FeCoPt (P3m1, No. 156) by PBEsol → ⟨vF⟩ 2.716 10⁵ m/s, maximum local spin moment 2.691 μB
ordered Sn0.25Ge0.25Si0.5O2 (C2, No. 5), -2% uniaxial strain along [100] by SevenNet-l3i5 (machine-learned potential) → strain energy 0.625 meV per atom, σ (uniaxial, tension positive) -0.605 GPa
bcc Pb by LAK → average volume per atom 35.2 Å^3/atom [experiment: Pb (Fm-3m): volume = 30.32 Å³/atom (diffraction)]
CuAu-I ordered InGaAs2 (P-4m2) by PET-OMat-S (machine-learned potential) → heat of formation -0.26 eV/atom
GeSi3 (P-4m2), -3% biaxial strain in the (001) plane by GFN1-xTB (tight binding) (remark: without LO-TO splitting) → top zone-centre optical mode 457 1/cm [experiment: Si0.75Ge0.25 (diamond-type random alloy, Fd-3m): highest zone-centre phonon = 502 cm⁻¹ (film, 300 K, Raman scattering)]
CoPd2Ni3 (Amm2), -2.4% biaxial strain in the (001) plane by PBE → average volume per atom 12.3 Å^3/atom
WMo2SnSe8 (P-6m2, No. 187) by PBE → density of states N(E) averaged over approximately EF ± 0.4 eV 0.194 states/eV per atom
Au9InSnSb (P4mm, No. 99) by MACE-MPA-0 (machine-learned potential) → average volume per atom 19.6 Å^3/atom
Fe2CoNiB4 (Pm), +1.8% shear strain between [001] and [010] by MACE-MPA-0 (machine-learned potential) → strain energy 1.464 meV per atom, shear stress 3.332 GPa
ordered Ga0.5Al0.5NO4 (C2, No. 5), -1.6% biaxial strain in the (001) plane by PBE → strain energy 1.832 meV per atom, direction-averaged in-plane stress σip (positive for tension) -1.279 GPa
Ir3NiGe2Si2 (Pm) by PET-OMat-S (machine-learned potential) → bulk elastic modulus 173 GPa
SrPbTi2O6 (P4/mmm, No. 123), on the lattice of SrPbSn2O6 by PBE → average distance from each atom to its closest neighbor 2.224 angstrom, mean bond length between the Ti site and its 6 nearest neighbours 2.060 angstrom
CoNiGeSi (Pm, No. 6) by LAK → density of states N(E) averaged over approximately EF ± 0.4 eV 0.294 states/eV per atom
MnNi2Cl6, sheet by vdW-DF2 → valence band maximum below the vacuum level 6.76 eV
GaVO4 (Cmmm, No. 65) by PBE → average volume per atom 10.3 Å^3/atom
Pb4SnTe5 (I4/mmm, No. 139) by PBE → directional harmonic mean hole mass ⟨1/mh*⟩⁻¹ 0.142 m_e